First-principles data

At the GGA-PBE level, Ga5As3Sb2 (#160) (under 4 GPa pressure) shows a volume of 24.6 Å³ per atom. According to EAM (force field), Fe2CoNi (#139) has a volume of 11.4 Å³ per atom. According to SevenNet-l3i5 (machine-learned potential), LiBS2 (lithium metathioborate) (#156) (+2% strain applied along the [0001] axis) has a volume of 15.3 Å³ per atom. At the r²SCAN level, Sr2RuNbO6 (#87) shows a volume of 12.6 Å³ per atom. At the GGA-PBE level, Ga2NP (#156) (biaxial ε_∥ = +1%, (0001) plane) shows a volume of 16.4 Å³ per atom. At the vdW-DF-cx level, MoReS4 (#160) (under 1.5 GPa pressure) shows a volume of 16.8 Å³ per atom. According to r²SCAN, Zr4C3N (#221) has a volume of 12.8 Å³ per atom. According to GGA-PBE, Co (Fm-3m) (spins alternating (001) planes) has a volume of 10.3 Å³ per atom. Experiment gives Co (Fm-3m) a volume of 11.13 Å³/atom (diffraction). According to r²SCAN, MnTe (manganese(II) telluride) (#36) has a volume of 31.5 Å³ per atom. When MnTe (P63/mmc) is measured, the volume is 26.62 Å³/atom (diffraction). According to GGA-PBE, Mn2PAs (#26) (biaxial ε_∥ = +0.75%, (001) plane) has a volume of 13.2 Å³ per atom. At the GGA-PBE level, Ag2PdSn (Pm) (-1.5% biaxial strain in the (100) plane) shows a volume of 18.2 Å³ per atom. At the PET-OMAD-S (machine-learned potential) level, Hg2SSe (P-4m2) shows a volume of 27.0 Å³ per atom. According to GGA-PBE, Ag3Bi2SbSe6 (#164) has a volume of 24.9 Å³ per atom. According to GGA-PBEsol, Pb5Si6 (#15) (under 6 GPa pressure) has a volume of 21.4 Å³ per atom. At the GGA-PBEsol level, YInP2 (#123) shows a volume of 21.7 Å³ per atom. At the vdW-DF-C09 level, 1T-TiSe2 (P-3m1) (at 4 GPa) shows a volume of 19.6 Å³ per atom. In the lab, TiSe2 (P-3m1) at ambient pressure shows a volume of 21.80 Å³/atom (diffraction).